According to SCAN0, AgAlO2 (Pna21) (+4.5% uniaxial strain along [001]) has a calculated band gap of 3.39 eV. As measured, AgAlO2 (Pna21) has an optical gap of 2.95 eV (at an unstated temperature, on a powder).